Computed values

Ga5NP4 (I-4) | GFN1-xTB (tight binding) | bulk modulus 71 GPa
ordered BaSr0.5Ca3.5Mg (I4mm) | BEEF-vdW | calculated band gap 0.00 eV
Te2Se (R3m), under biaxial strain of -3% in the (0001) plane, other dimensions fixed | HSE06+D3(BJ) | calculated smallest direct gap 1.046 eV
Cd2Mg2SSe3 (P3m1) | HSE06 | lattice constant a 4.244 Å | lattice constant c 13.73 Å | density 4.206 g/cm³ | mean distance to the nearest neighbour 2.560 Å
ordered Mg0.5Cd0.5O (R3m), under 2 GPa pressure | LDA (remark: doubtful) | mean electronic relative permittivity 4.668 | long-wavelength refractive index (mean over directions) 2.161
MoIrNiZn (I-4m2) | PBEsol (remark: without LO-TO splitting) | highest zone-center phonon 244 cm⁻¹
Sn7S2SeTe4 (R3m) | PET-MAD-S 1.6 (machine-learned potential) | volume 29.9 Å³ per atom
HfSi4C5 (Cm), constrained to the GeSi4C5 lattice | PET-OMat-S (machine-learned potential) (remark: doubtful: a control may not isolate what it is meant to, or may not be quite as described) | lowest optical phonon at the zone centre (negative if imaginary) -420.3 cm⁻¹
ordered BeS0.5Se0.5 (P-4m2), under 3 GPa pressure | HSE06 | calculated band gap 3.31 eV
ZrSeS (Cm) | optB88-vdW | calculated band gap 0.56 eV; vs experimental value: ZrSeS (alloy, P-3m1): band gap 1.32 eV (optical absorption)
Al6C3Te2S (C2) | r2SCAN | density 3.821 g/cm³ | mean distance to the nearest neighbour 2.143 Å | lattice constant a 12.09 Å | lattice constant b 5.054 Å | lattice constant c 7.478 Å | β of the conventional cell 112.6 °
Pb2MgSnSe4 (P2/m) | r2SCAN | shortest distance from Se to its first shell of neighbours 2.839 Å | longest distance from Se to its first shell of neighbours 3.138 Å
LaNiO4 (P-1), -1% axial strain in the [001] direction | PBEsol+DMFT | largest lasting moment of a d shell in the paramagnet 1.045 μB | largest instantaneous moment of a d shell 1.357 μB
LiCuHgSnS4 (I-4) | MACE-MPA-0 (machine-learned potential) | bulk modulus 44 GPa
MgPbSe2 (P-3m1) | PBEsol | hole mass (harmonic mean over directions) 0.240 m_e | shear modulus (Hill average) 29.49 GPa | Young's modulus (Hill average) 75.66 GPa | elastic constant C11 89.33 GPa | elastic constant C12 38.23 GPa
Cd2Hg4Se5S (Cm) | PBEsol | formation energy -0.33 eV per atom